Hf2 N5 Ti2 V1 (space group I4/mmm) by GGA-PBEsol → volume per atom 10 Å^3/atom
smithsonite (zinc(II) carbonate), +1.5% isotropic strain within the (101̄0) plane by GGA-PBE → volume per atom 10 Å^3/atom [expt.: unstrained ZnCO3 (R-3c): volume 9.39 Å³/atom (diffraction)]
Cd1 Pb1 S2 (space group Pmn2₁) by GGA-PBEsol → volume per atom 24 Å^3/atom
Ge1 Ni2 Si1 (space group Pmc2₁), -3% isotropic strain within the (001) plane by SevenNet-l3i5 (machine-learned potential) → volume per atom 13 Å^3/atom
Ta1 Zr1 (space group Pm3̄m) by EAM (force field) → volume per atom 20 Å^3/atom
Ga4PAs3 (space group Pc) by GGA-PBE → volume per atom 23 Å^3/atom
rhombohedral tungsten(IV) sulfide, +2% strain applied along the [0001] axis by r2SCAN+D3(BJ) → volume per atom 18 Å^3/atom [expt.: unstrained WS2 (R3m): volume 17.74 Å³/atom (diffraction)]
MgZn3O4 (space group Pmm2), -1.6% uniaxial strain along [100] by rigid-ion Morse (force field) → volume per atom 12 Å^3/atom
magnesium metagermanate ilmenite by PET-OMat-S+D3(BJ) (machine-learned potential) → volume per atom 10 Å^3/atom [expt.: volume 9.67 Å³/atom (diffraction)]
Ge5Si11 (space group Pm), -2% biaxial strain in the (010) plane by r²SCAN → volume per atom 20 Å^3/atom
Ge3N4 (space group P31c), +3% biaxial strain in the (11-20) plane by GGA-PBEsol → volume per atom 13 Å^3/atom
Bi2 Cu1 O6 Ti1 (space group P4mm) by PBE+D3(BJ) → volume per atom 13 Å^3/atom
Al1 B3 N4 (space group Pmm2), under an applied pressure of 6 GPa by rev-vdW-DF2 → volume per atom 9 Å^3/atom
W4Se7S (space group Cm), -1% biaxial strain in the (001) plane by GFN1-xTB (tight binding) → volume per atom 18 Å^3/atom
NaAuO (space group P4/mmm) by SevenNet-l3i5 (machine-learned potential) → volume per atom 16 Å^3/atom
O6 Sr2 Ti1 Zr1 (space group P4mm) by rSCAN → volume per atom 13 Å^3/atom
Fe2 K14 O9 (space group P1) by PBE+U → volume per atom 23 Å^3/atom
Ti2V (space group P-6m2) by SevenNet-0 (machine-learned potential) → volume per atom 16 Å^3/atom
Al1 In1 N3 Y1 (space group Imm2) by PET-MAD-S 1.6 (machine-learned potential) → volume per atom 12 Å^3/atom
MgCd2Te3 (space group P3m1), +2% biaxial strain in the (0001) plane by PET-OMat-S+D3(BJ) (machine-learned potential) → volume per atom 35 Å^3/atom
Se2 Te2 Ti5 (space group C2/m), -3.6% isotropic strain within the (100) plane by PET-OMAD-S (machine-learned potential) → volume per atom 18 Å^3/atom
Ca1 Cr1 O7 Ti2 (space group P2₁/m) by PBE+U → volume per atom 12 Å^3/atom
WMoNi2 (space group Pmm2), -0.8% biaxial strain in the (100) plane by PET-OMat-S (machine-learned potential) → volume per atom 13 Å^3/atom
Hg2SSe (space group Amm2) by rev-vdW-DF2 → volume per atom 24 Å^3/atom